compound	symmetry	case	method	remark	result	experimental value
orthorhombic yttrium copper oxide (YCuO3)	Pnma, no. 62	-	DD-RSH-CAM	doubtful: the cells may be in different spin or electronic states, so their differences needn't come from the stated change	calculated maximum gap around the Fermi energy 2.292 eV; calculated energy gap between occupied and unoccupied states 2.292 eV	-
KPbIrH6	P3m1	Sn substituting for Ir, 12.5% Sn	HSE06 hybrid DFT	-	calculated maximum gap around the Fermi energy 1.875 eV; calculated energy gap between occupied and unoccupied states 0.000 eV	-
orthorhombic ordered Mo0.25W0.75Te2	Imm2, no. 44	-	r2SCAN meta-GGA	-	calculated maximum gap around the Fermi energy 0.960 eV; calculated energy gap between occupied and unoccupied states 0.960 eV	-
monoclinic ZrO2	P21/c, no. 14	-	EV93	-	calculated maximum gap around the Fermi energy 3.907 eV; calculated energy gap between occupied and unoccupied states 3.907 eV	band gap = 5.5 eV
tetragonal LaBi2O4I	P4/mmm, no. 123	neutral I-site vacancy, 32-atom cell	r2SCAN meta-GGA	-	calculated maximum gap around the Fermi energy 1.382 eV; calculated energy gap between occupied and unoccupied states 0.000 eV	-
NaCl-type KH	-	Cs-on-K substitution, 1 in 16	DFT-LDA	-	calculated maximum gap around the Fermi energy 2.804 eV; calculated energy gap between occupied and unoccupied states 2.804 eV	-
rhombohedral rubidium yttrium indium iodide (RbYIn2I6)	R3, no. 146	neutral I-site vacancy (2-fold site), 30-atom cell	DFT-LDA	-	calculated maximum gap around the Fermi energy 1.825 eV; calculated energy gap between occupied and unoccupied states 0.165 eV	-
orthorhombic ordered In0.5Ga0.25Al0.25N	Amm2, no. 38	O-on-N substitution (next to 2 Ga and 2 In), 4.17% O	HSE06 hybrid DFT	-	calculated maximum gap around the Fermi energy 1.549 eV; calculated energy gap between occupied and unoccupied states 0.000 eV	-
orthorhombic indium gallium zinc oxide (InGaZnO4)	Cmcm, no. 63	-	r²SCAN+SOC	-	calculated maximum gap around the Fermi energy 1.593 eV; calculated energy gap between occupied and unoccupied states 1.593 eV	InGaZnO4 (R-3m): band gap = 3.27 eV (powder, optical gap)
chalcopyrite CuInSe2	I-42d, no. 122	W-on-In substitution, 1 in 10	HSE06 hybrid DFT	-	calculated maximum gap around the Fermi energy 0.272 eV; calculated energy gap between occupied and unoccupied states 0.000 eV; net spin magnetisation per cell 1.005 Bohr magnetons; maximum local spin moment 0.838 Bohr magnetons	undoped CuInSe2 (chalcopyrite, I-42d): band gap = 1.0 eV (direct)
TeI4	P-1	Se substituting for I (1-fold site), 1 in 24	HSE06+D3(BJ)	-	calculated maximum gap around the Fermi energy 1.021 eV; maximum local spin moment 0.565 Bohr magnetons	-
thortveitite-type In2Ge2O7	-	Au-on-In substitution, 1 in 6	HSE06 hybrid DFT	-	calculated maximum gap around the Fermi energy 2.049 eV; calculated energy gap between occupied and unoccupied states 2.049 eV	undoped In2Ge2O7 (C2/m): band gap = 4.43 eV